Formula & Symmetry & Functional & Result & experiment \\
\hline
Ga$_4$Cu$_2$NiY & R$\bar{3}$m & r2SCAN meta-GGA & bare Drude plasma energy 5.57 eV; smallest principal Drude plasma energy ħω_p 4.00 eV; lowest bulk plasmon energy 14.44 eV; solar absorptance of an opaque sample 40 %; T$_{vis}$ of a 10 nm film 23 %; hyperbolic window width 0.00 eV & - \\
Ba3PtAg2 & P2/m & r2SCAN meta-GGA & bare Drude plasma energy 2.86 eV; smallest principal Drude plasma energy ħω_p 2.27 eV; lowest bulk plasmon energy 6.49 eV; plasmonic quality factor −ε$_1$/ε$_2$ at 633 nm 0.19; solar absorptance of an opaque sample 52 %; T$_{vis}$ of a 10 nm film 52 % & - \\
TiMnB4 & P6/mmm & r2SCAN meta-GGA & bare Drude plasma energy 2.93 eV; smallest principal Drude plasma energy ħω_p 2.35 eV; lowest bulk plasmon energy 23.88 eV; solar absorptance of an opaque sample 44 %; T$_{vis}$ of a 10 nm film 23 %; hyperbolic window width 0.00 eV & - \\
CoFeMnSb & F$\bar{4}$3m & r2SCAN meta-GGA & bare Drude plasma energy 4.01 eV; lowest bulk plasmon energy 20.19 eV; solar absorptance of an opaque sample 51 %; T$_{vis}$ of a 10 nm film 20 %; average imaginary part of the interband relative permittivity (800–2500 nm) 15 & - \\
Pd$_9$Ta$_2$Te & P4/mmm & r2SCAN meta-GGA & bare Drude plasma energy 2.59 eV; smallest principal Drude plasma energy ħω_p 1.86 eV; lowest bulk plasmon energy 11.82 eV; solar absorptance of an opaque sample 42 %; T$_{vis}$ of a 10 nm film 14 %; hyperbolic window width 0.00 eV & - \\
ZrSiS & P4/nmm & r2SCAN meta-GGA & bare Drude plasma energy 2.59 eV; smallest principal Drude plasma energy ħω_p 1.07 eV; lowest bulk plasmon energy 19.93 eV; solar absorptance of an opaque sample 54 %; T$_{vis}$ of a 10 nm film 29 %; hyperbolic window width 0.34 eV & plasma energy 3.17 eV (in the basal plane, 295 K, polarised reflectivity) \\
Ag$_2$SbTe & Amm2 & r2SCAN meta-GGA & bare Drude plasma energy 5.68 eV; smallest principal Drude plasma energy ħω_p 3.02 eV; lowest bulk plasmon energy 3.19 eV; width of the transparency window above the plasmon 0.00 eV; plasmonic quality factor −ε$_1$/ε$_2$ at 633 nm 0.69; solar absorptance of an opaque sample 35 % & - \\
Ir$_2$Rh$_4$Sc$_2$C & I4/mmm & r2SCAN meta-GGA & bare Drude plasma energy 5.10 eV; smallest principal Drude plasma energy ħω_p 5.01 eV; lowest bulk plasmon energy 20.90 eV; solar absorptance of an opaque sample 42 %; T$_{vis}$ of a 10 nm film 17 %; hyperbolic window width 0.00 eV & - \\
IrTi$_8$Si$_2$ & C2/m & r2SCAN meta-GGA & bare Drude plasma energy 2.09 eV; smallest principal Drude plasma energy ħω_p 1.89 eV; lowest bulk plasmon energy 17.45 eV; solar absorptance of an opaque sample 42 %; T$_{vis}$ of a 10 nm film 22 %; hyperbolic window width 0.00 eV & - \\
Au$_2$AgTa & P4/mmm & r2SCAN meta-GGA & bare Drude plasma energy 6.56 eV; smallest principal Drude plasma energy ħω_p 5.46 eV; lowest bulk plasmon energy 11.58 eV; plasmonic quality factor −ε$_1$/ε$_2$ at 633 nm 0.69; solar absorptance of an opaque sample 33 %; T$_{vis}$ of a 10 nm film 33 % & - \\
Ir$_3$Rh$_2$La$_2$B$_4$ & Fmmm & r2SCAN meta-GGA & bare Drude plasma energy 2.81 eV; smallest principal Drude plasma energy ħω_p 1.90 eV; lowest bulk plasmon energy 19.59 eV; solar absorptance of an opaque sample 49 %; T$_{vis}$ of a 10 nm film 26 %; hyperbolic window width 0.00 eV & - \\
Sc$_2$LaSe$_4$ & Cmcm & r2SCAN meta-GGA & bare Drude plasma energy 2.11 eV; smallest principal Drude plasma energy ħω_p 1.40 eV; lowest bulk plasmon energy 16.92 eV; solar absorptance of an opaque sample 73 %; T$_{vis}$ of a 10 nm film 81 %; hyperbolic window width 0.21 eV & - \\
Ga$_6$MgCa$_5$ & Immm & r2SCAN meta-GGA & bare Drude plasma energy 3.82 eV; smallest principal Drude plasma energy ħω_p 3.01 eV; lowest bulk plasmon energy 12.18 eV; plasmonic quality factor −ε$_1$/ε$_2$ at 633 nm 0.86; solar absorptance of an opaque sample 31 %; T$_{vis}$ of a 10 nm film 33 % & - \\
Ga$_4$Mg$_5$ & C2/m & r2SCAN meta-GGA & bare Drude plasma energy 5.81 eV; smallest principal Drude plasma energy ħω_p 4.71 eV; lowest bulk plasmon energy 12.84 eV; plasmonic quality factor −ε$_1$/ε$_2$ at 633 nm 0.20; solar absorptance of an opaque sample 29 %; T$_{vis}$ of a 10 nm film 12 % & - \\
Mg$_4$Ca & I4/m & r2SCAN meta-GGA & bare Drude plasma energy 5.43 eV; smallest principal Drude plasma energy ħω_p 5.04 eV; lowest bulk plasmon energy 10.28 eV; plasmonic quality factor −ε$_1$/ε$_2$ at 633 nm 2.0; solar absorptance of an opaque sample 18 %; T$_{vis}$ of a 10 nm film 32 % & - \\
Ba4CaZn5 & P4/mmm & r2SCAN meta-GGA & bare Drude plasma energy 4.10 eV; smallest principal Drude plasma energy ħω_p 3.28 eV; lowest bulk plasmon energy 8.69 eV; plasmonic quality factor −ε$_1$/ε$_2$ at 633 nm 0.42; solar absorptance of an opaque sample 34 %; T$_{vis}$ of a 10 nm film 37 % & - \\
CuLaON & P4/nmm & r2SCAN meta-GGA & bare Drude plasma energy 1.74 eV; smallest principal Drude plasma energy ħω_p 0.23 eV; lowest bulk plasmon energy 13.10 eV; solar absorptance of an opaque sample 73 %; T$_{vis}$ of a 10 nm film 70 %; hyperbolic window width 0.11 eV & - \\
Ba2Ir2Zn3Ga & Cm & r2SCAN meta-GGA & bare Drude plasma energy 3.60 eV; smallest principal Drude plasma energy ħω_p 2.49 eV; lowest bulk plasmon energy 11.16 eV; plasmonic quality factor −ε$_1$/ε$_2$ at 633 nm 0.39; solar absorptance of an opaque sample 43 %; T$_{vis}$ of a 10 nm film 33 % & - \\
MgCu$_2$SbSe$_4$ & I$\bar{4}$2m & r2SCAN+rVV10 & bare Drude plasma energy 1.82 eV; smallest principal Drude plasma energy ħω_p 1.24 eV; lowest bulk plasmon energy 16.02 eV; interband absorption onset energy 0.47 eV; solar absorptance of an opaque sample 71 %; T$_{vis}$ of a 10 nm film 48 % & - \\
Mg3Rh2Ga2 & R-3m & r2SCAN meta-GGA & bare Drude plasma energy 5.23 eV; smallest principal Drude plasma energy ħω_p 3.04 eV; lowest bulk plasmon energy 14.81 eV; solar absorptance of an opaque sample 40 %; T$_{vis}$ of a 10 nm film 33 %; hyperbolic window width 0.00 eV & - \\
NbPd8Zn2 & C2/m & r2SCAN meta-GGA & bare Drude plasma energy 3.27 eV; smallest principal Drude plasma energy ħω_p 2.87 eV; plasmonic quality factor −ε$_1$/ε$_2$ at 633 nm 0.05; solar absorptance of an opaque sample 36 %; T$_{vis}$ of a 10 nm film 13 %; hyperbolic window width 0.00 eV & - \\
Pt$_5$Mg$_4$Sc & P4/mmm & r2SCAN meta-GGA & bare Drude plasma energy 6.26 eV; smallest principal Drude plasma energy ħω_p 4.93 eV; lowest bulk plasmon energy 14.43 eV; plasmonic quality factor −ε$_1$/ε$_2$ at 633 nm 0.79; solar absorptance of an opaque sample 29 %; T$_{vis}$ of a 10 nm film 30 % & - \\
Ag$_2$BaSbAs & P4/nmm & r2SCAN+rVV10 & bare Drude plasma energy 4.08 eV; smallest principal Drude plasma energy ħω_p 2.25 eV; lowest bulk plasmon energy 11.41 eV; solar absorptance of an opaque sample 51 %; T$_{vis}$ of a 10 nm film 48 %; hyperbolic window width 0.00 eV & - \\
W$_7$Ta & P4/mmm & r2SCAN meta-GGA & bare Drude plasma energy 6.35 eV; plasmonic quality factor −ε$_1$/ε$_2$ at 633 nm 0.04; solar absorptance of an opaque sample 38 %; T$_{vis}$ of a 10 nm film 20 %; hyperbolic window width 0.00 eV; average imaginary part of the interband relative permittivity (800–2500 nm) 28 & - \\
ZrHfB$_4$ & Immm & r2SCAN meta-GGA & bare Drude plasma energy 4.67 eV; smallest principal Drude plasma energy ħω_p 4.53 eV; lowest bulk plasmon energy 21.47 eV; solar absorptance of an opaque sample 45 %; T$_{vis}$ of a 10 nm film 22 %; hyperbolic window width 0.00 eV & - \\
IrW$_5$Ta$_6$ & Immm & r2SCAN meta-GGA & bare Drude plasma energy 5.52 eV; smallest principal Drude plasma energy ħω_p 5.21 eV; plasmonic quality factor −ε$_1$/ε$_2$ at 633 nm 0.11; solar absorptance of an opaque sample 37 %; T$_{vis}$ of a 10 nm film 20 %; hyperbolic window width 0.00 eV & - \\
La$_6$Ge$_2$PSe$_3$ & C2/m & r2SCAN+rVV10 & bare Drude plasma energy 2.73 eV; smallest principal Drude plasma energy ħω_p 2.60 eV; lowest bulk plasmon energy 11.84 eV; solar absorptance of an opaque sample 67 %; T$_{vis}$ of a 10 nm film 53 %; hyperbolic window width 0.00 eV & - \\
VNiPt2 & Pmmn & r2SCAN meta-GGA & bare Drude plasma energy 3.56 eV; smallest principal Drude plasma energy ħω_p 2.61 eV; lowest bulk plasmon energy 22.00 eV; plasmonic quality factor −ε$_1$/ε$_2$ at 633 nm 0.05; solar absorptance of an opaque sample 33 %; T$_{vis}$ of a 10 nm film 7 % & - \\
ZrSi & Pnma & r2SCAN meta-GGA & bare Drude plasma energy 2.60 eV; smallest principal Drude plasma energy ħω_p 2.30 eV; lowest bulk plasmon energy 18.21 eV; solar absorptance of an opaque sample 45 %; T$_{vis}$ of a 10 nm film 27 %; hyperbolic window width 0.00 eV & - \\
V$_3$Ta$_3$Sb$_2$ & R32 & r2SCAN meta-GGA & bare Drude plasma energy 1.96 eV; lowest bulk plasmon energy 20.31 eV; solar absorptance of an opaque sample 41 %; T$_{vis}$ of a 10 nm film 17 %; hyperbolic window width 0.00 eV; average imaginary part of the interband relative permittivity (800–2500 nm) 44 & - \\
Co$_2$YGeP & I4mm & r2SCAN meta-GGA & bare Drude plasma energy 4.51 eV; smallest principal Drude plasma energy ħω_p 3.89 eV; lowest bulk plasmon energy 18.55 eV; solar absorptance of an opaque sample 50 %; T$_{vis}$ of a 10 nm film 37 %; hyperbolic window width 0.00 eV & - \\
Sr3Rh2O7 & I4/mmm & r2SCAN meta-GGA & bare Drude plasma energy 2.99 eV; smallest principal Drude plasma energy ħω_p 0.29 eV; solar absorptance of an opaque sample 68 %; T$_{vis}$ of a 10 nm film 60 %; hyperbolic window width 0.68 eV; average imaginary part of the interband relative permittivity (800–2500 nm) 1.2 & - \\